First-principles data

* perovskite KNiF3 in Pm-3m: r²SCAN+rVV10 theoretical largest energy gap near the Fermi level 3.258 eV, theoretical energy separation between the highest filled and lowest empty states 3.258 eV [experiment: band gap 6.2 eV (cubic perovskite, approximate value)]
* LiNbO2 in Cmcm, No. 63, N at the O position (N_O), biaxial ε∥ = -1% on (11-20), 25% N: r2SCAN (remark: doubtful) theoretical largest energy gap near the Fermi level 0.989 eV
* scheelite-type YAsO4 in I4_1/a, No. 88, Hf at the Y position (Hf_Y), 1-in-4 replacement: r2SCAN theoretical largest energy gap near the Fermi level 1.926 eV, theoretical energy separation between the highest filled and lowest empty states 1.038 eV
* CsNaH2O2 in Pm, No. 6: PBEsol theoretical largest energy gap near the Fermi level 2.462 eV, theoretical energy separation between the highest filled and lowest empty states 2.462 eV
* SnSiO4 in I4_1/amd, No. 141: HSEsol theoretical largest energy gap near the Fermi level 3.545 eV, theoretical energy separation between the highest filled and lowest empty states 3.545 eV
* Na2LiRh3O6 in C2/m: HSE03 theoretical largest energy gap near the Fermi level 3.021 eV, theoretical energy separation between the highest filled and lowest empty states 3.021 eV
* Tl2SiF6 in Fm-3m, No. 225: PBE0@PBE theoretical largest energy gap near the Fermi level 6.816 eV, theoretical energy separation between the highest filled and lowest empty states 6.816 eV
* Ga4Se3S in P3m1: r²SCAN+D3(BJ) theoretical largest energy gap near the Fermi level 1.373 eV, theoretical energy separation between the highest filled and lowest empty states 1.373 eV
* M'-type YTaO4: PBE theoretical largest energy gap near the Fermi level 4.039 eV, theoretical energy separation between the highest filled and lowest empty states 4.039 eV [experiment: optical gap 5.1 eV (at an unstated temperature, from absorption and luminescence, on a powder)]
* Al6P5N in P31m, No. 157: HSE06 theoretical largest energy gap near the Fermi level 2.415 eV, theoretical energy separation between the highest filled and lowest empty states 2.415 eV
* Mg3ZnO4 in Pm-3m, No. 221, neutral Zn on the Mg site (Zn_Mg), 32-atom simulation cell: PBE0 theoretical largest energy gap near the Fermi level 4.794 eV, theoretical energy separation between the highest filled and lowest empty states 4.794 eV
* NaYS2 in R-3m, Cd substituting for Na, 1 in 7: PBE theoretical largest energy gap near the Fermi level 2.089 eV, theoretical energy separation between the highest filled and lowest empty states 0.000 eV [experiment: NaYS2 (R-3m): band gap 4.01 eV (doped, band edge in photoluminescence excitation)]
* GeSiO4 in Cmmm, No. 65, neutral Si vacancy (V_Si), 48-atom simulation cell: PBEsol (remark: doubtful: the moment doesn't fit the electron count, so bands are partly filled on this k-mesh) theoretical largest energy gap near the Fermi level 3.002 eV, theoretical energy separation between the highest filled and lowest empty states 0.000 eV
* AlInO3 in R3c, No. 161: PBEsol theoretical largest energy gap near the Fermi level 2.469 eV, theoretical energy separation between the highest filled and lowest empty states 2.469 eV
* Li4BaSe2I2 in P4/mmm, No. 123: HSE06@PBE theoretical largest energy gap near the Fermi level 2.378 eV, theoretical energy separation between the highest filled and lowest empty states 2.378 eV
* In3GaP4 in Cm: PBE+D3 theoretical largest energy gap near the Fermi level 0.457 eV, theoretical energy separation between the highest filled and lowest empty states 0.457 eV [experiment: In0.75Ga0.25P (P63mc): band gap 1.6 eV (nanostructure, 10 K, photoluminescence assigned to band-to-band emission)]
* MgCu2O4 in C2/c, No. 15, neutral Mg vacancy (V_Mg), 28-atom simulation cell: PBE theoretical largest energy gap near the Fermi level 0.367 eV
* Al7Te10 in R32: PBE+D3(BJ) theoretical largest energy gap near the Fermi level 1.387 eV, theoretical energy separation between the highest filled and lowest empty states 1.387 eV
* Mg2Zn3O5 in Imm2, No. 44, N at the O position (N_O) (site 3 of 3), with 10% nitrogen: r2SCAN (remark: doubtful) theoretical largest energy gap near the Fermi level 0.861 eV [experiment: Zn0.6Mg0.4O (alloy, wurtzite, P63mc): optical gap 4.35 eV (film, 298 K, direct-gap plot, excitonic edge, barrier layer, optical transmittance)]
* Al8Te4SeS3, neutral Se on the Te site (Se_Te) (site 1 of 2) in a sheet, 32-atom simulation cell: LDA theoretical largest energy gap near the Fermi level 1.307 eV, theoretical energy separation between the highest filled and lowest empty states 1.307 eV
* TaNbO5 in Pm: r2SCAN theoretical largest energy gap near the Fermi level 2.214 eV, theoretical energy separation between the highest filled and lowest empty states 2.214 eV
* NaCl-type RbBr, neutral Rb vacancy (V_Rb), 32-atom simulation cell: r²SCANh theoretical largest energy gap near the Fermi level 5.170 eV, theoretical energy separation between the highest filled and lowest empty states 0.341 eV, largest local magnetic moment (spin contribution) 0.084 Bohr magnetons [experiment: undoped RbBr (rocksalt, Fm-3m): band gap 7.4 eV]
* KZnLaH6 in P3m1, No. 156, neutral K vacancy (V_K), 54-atom simulation cell: r2SCAN theoretical largest energy gap near the Fermi level 1.927 eV, theoretical energy separation between the highest filled and lowest empty states 0.000 eV
* theta-Al2O3 in C2/m, Ga substituting for Al (6-fold site), 1 in 12: HSE06@PBE theoretical largest energy gap near the Fermi level 5.937 eV, theoretical energy separation between the highest filled and lowest empty states 5.937 eV [experiment: undoped Al2O3 (θ, C2/m): band gap 7.4 eV]